We ran r²SCAN on Cu2NiSi (P-3m1) and found that its shear modulus of elasticity is 55 GPa and its modulus of elasticity is 147 GPa.

We ran r²SCAN on Al4B6O15 (R3) and found that its shear modulus of elasticity is 80 GPa and its modulus of elasticity is 195 GPa.

When RbBaCuSnSe4 (I-4) is calculated with HSE, the average volume per atom is 30.7 Å^3/atom.

When Ag4Al5PS8 (I-4m2) (NM calculation) is calculated with r2SCAN+rVV10, the crystal density is 3.77 g/cm^3 and the cohesive energy (E_coh) is 4.17 eV per atom.

When LaSn (Pnma) (elements: metals) is calculated with r²SCAN, the formation energy E_f of the most favorable swap defect between two different elements is 3.39 eV.

When FeCoSn4 (110) (I422) is calculated with RPBE, the RPBE-calculated adsorption energy E_ads for COOH is 0.13 eV, the RPBE-calculated adsorption energy E_ads for HCOO is -0.73 eV and the E_ads(COOH) − E_ads(HCOO) (RPBE) is 0.85 eV.

We ran r²SCAN on MoOsC (P6_3mc) and found that its average volume per atom is 11.7 Å^3/atom.

We ran HSE on LiCa3FeO6 (R-3c) and found that its calculated band gap Eg is 2.84 eV.

When ZrNi4Ge2 (301) (P4_2/mnm) (NM calculation) is calculated with LDA, the vacuum work function is 4.68 eV.

When RbPt3In5Ga (R-3m) is calculated with r2SCAN+rVV10, the crystal density is 8.67 g/cm^3, the cohesive energy (E_coh) is 4.06 eV per atom and the density of states at the Fermi energy is 0.46 per eV per atom.

We ran r²SCAN on K2V2O5 (Pbam) and found that its crystal density is 3.14 g/cm^3, its E_hull (compound itself excluded from the hull) is 120 meV per atom, its cohesive energy (E_coh) is 5.21 eV per atom and its density of states at the Fermi energy is 0.30 per eV per atom.

We ran r²SCAN on Lu5ScAl6O18 (Pmc2_1) and found that its shear modulus of elasticity is 128 GPa and its modulus of elasticity is 322 GPa.

We ran an estimate of Ce³⁺'s light (PBEsol ΔSCF and a learned potential's force constants) on CaAlBO4 (Pnma) and found that its estimated Stokes shift of the Ce³⁺ emission is 0.49 eV and its est. emission FWHM per band (Ce³⁺ doublet, 300 K) is 293 meV.

When LiLa2LuSi2O8F2 (P-1) is calculated with r²SCAN, the shear modulus of elasticity is 47 GPa and the modulus of elasticity is 118 GPa.

We ran r²SCAN on β-thallium triborate and found that its calculated band gap Eg is 4.58 eV.

We ran the study of a defect (r2SCAN, along one configuration coordinate) on B on C's site in Si(CN2)2 (Pn-3m) and found that its Huang-Rhys factor of the defect is 5.5 and its acceptor-related photoluminescence bandwidth (room temperature) is 0.72 eV.

We ran HSEsol on Cs24Sn7As2Te22Se (P1) (no spin) and found that its ΔHf is -0.94 eV per atom.

When Tl2ReTc3O16 (P1) is calculated with r2SCAN+rVV10, the shear modulus of elasticity is 12 GPa and the modulus of elasticity is 30 GPa.

We ran r2SCAN+rVV10 on Hg17Te2 (P-3m1) and found that its calculated band gap Eg is 0.00 eV.

When Al5O3N3 (Pmm2) is calculated with DD-RSH-CAM, the calculated band gap Eg is 6.84 eV.

We ran r²SCAN on Ga2BAs3 (P42/mnm) and found that its average volume per atom is 20.4 Å^3/atom.

When a H interstitial in HfTi4N5 (C2/m) is calculated with r²SCAN, the binding energy Eb of one inserted H atom is -2.08 eV, the ΔV on adding one H atom is 2.6 Å3 and the change in the cell's net magnetic moment due to a single hydrogen interstitial is 0.00 Bohr magnetons.

We ran r2SCAN+rVV10 on LiLu2AgO4 (P2/m) and found that its magnetization M is 0.00 μ_B/atom.

We ran r2SCAN+rVV10 on the (113) surface of InGaS2 (Cmc21) and found that its E_surf is 0.69 J m⁻².